According to r²SCAN, Ba₂ZnOsO₆ (Fm-3m, #225) has an average volume per atom of 13.2 Å^3/atom.
At the r2SCAN+rVV10 level, rhombohedral graphite (carbon) shows an average volume per atom of 8.7 Å^3/atom. When C (R-3m) is measured, the volume is 8.74 Å³/atom (diffraction).
At the r²SCAN level, tungstia (Pbcn, #60) shows an average volume per atom of 13.5 Å^3/atom. Measurements on WO3 (P21/c) find a volume of 13.22 Å³/atom (diffraction).
At the r2SCAN+U level, La-438 (I4/mmm, #139) shows an average volume per atom of 13.9 Å^3/atom. Experimentally, it has a volume of 13.72 Å³/atom (diffraction).
At the r2SCAN+rVV10 level, Zn₂GeTe₄ (I-42m, #121) shows an average volume per atom of 30.2 Å^3/atom.
At the r2SCAN+rVV10 level, salesite copper(II) hydroxide iodate shows an average volume per atom of 11.8 Å^3/atom. In experiments on it, the volume is 12.35 Å³/atom (diffraction).
According to r²SCAN, AlCr₅Se₈ (F-43m, #216) has an average volume per atom of 21.3 Å^3/atom.
At the r²SCAN level, Ce2Ti2O5S2 (I4/mmm) shows an average volume per atom of 15.8 Å^3/atom.
At the r2SCAN+U level, Mg₂Mn₃O₈ (C2/m, #12) shows an average volume per atom of 10.1 Å^3/atom.
According to r2SCAN+U, MgVO₃ (P-1, #2) has an average volume per atom of 10.0 Å^3/atom. Experimentally, MgVO3 (Cmmm) has a volume of 13.88 Å³/atom (diffraction).
According to r2SCAN+rVV10, CdIn₄As₄Se (R3m, #160) has an average volume per atom of 28.2 Å^3/atom.
At the r²SCAN level, wurtz-stannite Cu₂FeSiS₄ shows an average volume per atom of 17.9 Å^3/atom.
According to r2SCAN+rVV10, ordered Mg₀.₅Cd₀.₅Te₀.₅Se₀.₅ (Cc, #9) has an average volume per atom of 30.4 Å^3/atom.
At the r²SCAN level, Li₄NpO₅ (I4/m, #87) shows an average volume per atom of 9.8 Å^3/atom.
According to r²SCAN, Sc2GaN (R-3m) has an average volume per atom of 15.7 Å^3/atom.
At the r²SCAN level, PdV2O6 (C2/c) shows an average volume per atom of 13.9 Å^3/atom.
According to r²SCAN, Na₃AuS₂ (R-3c, #167) has an average volume per atom of 23.1 Å^3/atom. Measurements on Na3AuS2 (R-3c) find a volume of 23.31 Å³/atom (diffraction).
At the r2SCAN+U level, Nd₃FeO₆ (Cmc2₁, #36) shows an average volume per atom of 15.0 Å^3/atom.
According to r²SCAN, NiSi₂P₃ (Imm2, #44) has an average volume per atom of 17.1 Å^3/atom.
According to r2SCAN+rVV10, Tl₂HgSiSe₄ (I-42m, #121) has an average volume per atom of 26.8 Å^3/atom.
At the r²SCAN level, PtGeSe (Pca2₁, #29) shows an average volume per atom of 18.6 Å^3/atom. Experiment gives PtGeSe (Pca21) a volume of 18.24 Å³/atom (diffraction).
According to r²SCAN, HfRuSi (P-62m, #189) has an average volume per atom of 15.5 Å^3/atom.
According to r²SCAN, ZnCrTeO₆ (P-31c, #163) has an average volume per atom of 10.8 Å^3/atom.
At the r2SCAN+rVV10 level, ScHCl (R-3m, #166) shows an average volume per atom of 15.3 Å^3/atom.